Computed values

GaAs: GaAs with 2 N and 1 O added, and 1 As removed, in charge state +1, structure 42d068 was studied in our DFT code (PBEsol), where its energy from the start equals -0.68 eV.

tetragonal Cu2ScGeSi [P4/nmm, tetragonal] was studied in r2SCAN, where its magnetic moment equals 0.00 μB/atom.

Within PBE, the (100) facet of cubic antiperovskite Ba3SbN is found to have a surface energy of 0.50 J/m2.

Within HSE06+D3, alpha-quartz GeO2 (spin polarisation off) is found to have a volume of 13.4 Å³/atom. In the lab, GeO2 (P3121) shows a volume of 13.54 Å³/atom (298 K, diffraction).

hexagonal Pt2Cs [P6/mmm, hexagonal] was studied in PBEsol, where its volume equals 29.3 Å³/atom.

Within r²SCAN+rVV10, the (001) surface of TaOF2 [Cmmm] (atoms: as cut) is found to have a semilocal ionisation energy of 6.55 eV and a semilocal electron affinity of 6.23 eV.

hexagonal Pt4PrB [P6/mmm, hexagonal] was studied in r2SCAN, where its formation energy equals -0.85 eV/atom.

YPS4 [C2/m] was studied in r²SCAN+rVV10, where its formation energy equals -1.15 eV/atom.

Within r2SCAN, cubic NbFeBa2O6 [Fm-3m, cubic] is found to have a volume of 13.4 Å³/atom.

Within PBE, tetragonal Ru4BaCsP4 [P4/mmm, tetragonal] is found to have a formation energy of -0.81 eV/atom.

CH3-grafted germanium (111) with an applied strain of +0.5% was studied in PBEsol, where its grafting energy equals 0.482 eV per site.

hexagonal CdB2O4 [P63, hexagonal] was studied in r2SCAN, where its magnetic moment equals 0.00 μB/atom.

The (100) facet of cubic PaTl3S4 [I-43m, cubic] was studied in HSE06, with the vacuum from r²SCAN+rVV10, where its ionisation energy by HSE06 at the most stable face equals 6.10 eV and its electron affinity by HSE06 equals 4.52 eV.

Within r2SCAN, the (130) facet of tetragonal W4TiAs4 [I4/m, tetragonal] is found to have a work function of 4.53 eV.

Within r²SCAN+rVV10, the (001) surface of LiIrBi [P4/nmm] is found to have a work function of 3.28 eV.

CuI with 20% CuBr, doped with 10^16.5 cm⁻³ S, grown at 350 °C with anion share 0.74 was studied in VASP (PBEsol with hybrid band edges), where its log10 of the holes per cm³ equals 18.83, its acceptor level equals 0.382 eV, its log10 of the compensating charge per cm³ equals 18.47, its log10 of the solubility per cm³ equals 18.83 and its supersaturation equals -0.187 eV.

Si: the Si(001) surface with 3 F added, structure 4eee7a was studied in our DFT code (PBEsol), where its energy from the start equals -0.16 eV.

rhombohedral MoMg6H12 [R-3, rhombohedral] was studied in r²SCAN+rVV10, where its density equals 2.46 g/cm³, its energy above competing phases equals 46 meV/atom and its cohesive energy equals 2.58 eV/atom.

orthorhombic KVO3·H2O [Pna21, orthorhombic] (compare: mixture) was studied in LDA, where its volume in LDA equals 11.44 Å³ per atom and its formation energy in LDA equals -2.089 eV per atom.

Within VASP (PBEsol), Cu2O, doped with 10^17 cm⁻³ Na, grown at 450 °C with anion share 0.5 is found to have an acceptor level of 0.145 eV.

PdPtCu [C2/m] was studied in r2SCAN, where its volume equals 14.0 Å³/atom.

Ir5Ga4Sn2 [P4/mmm] was studied in r2SCAN, where its theoretical band gap equals 0.00 eV.

The (210) facet of cubic RhBiS [P213, cubic] was studied in r²SCAN+rVV10, where its surface energy equals 1.22 J/m2.

Within r2SCAN, monoclinic GaNi4Ge3 [P21/m, monoclinic] is found to have a volume of 13.2 Å³/atom.

Within r2SCAN, rhombohedral InCd2BiO6 [R3, rhombohedral] is found to have a magnetic moment of 0.00 μB/atom.

Li2ThTe3 [C2/m] was studied in r²SCAN+rVV10, where its volume equals 29.3 Å³/atom.

GaSb grown at 550 °C with anion share 0.42, incorporating 20% GaAs and 10^19.2 zinc atoms per cm³ was studied in our DFT code (r²SCAN), where its log10 of the holes per cm³ equals 19.20, its acceptor level equals 0.0130 eV and its supersaturation equals -0.611 eV.

Within PBE, trigonal PtB [P-3m1, trigonal] is found to have a formation energy of -0.18 eV/atom.

trigonal Au3Y2BaGe3 [P3m1, trigonal] was studied in PBE, where its magnetic moment equals 0.00 μB/atom.

ScTe [Fm-3m] was studied in r²SCAN+rVV10, where its theoretical band gap equals 0.00 eV.

Within vdW-DF-cx, LaInI [P-3m1] is found to have a volume of 35.6 Å³/atom.

rhombohedral Gd2La2Ba3O9 [R3, rhombohedral] was studied in the learned potential PET-OMATPES, at its own relaxed structure and not DFT's, where its volume in a learned potential, at its own relaxed structure equals 18.65 Å³ per atom, its formation energy in a learned potential, at its own relaxed structures equals -3.374 eV per atom and its energy above rivals in a learned potential, at its own relaxed structures equals 33 meV per atom.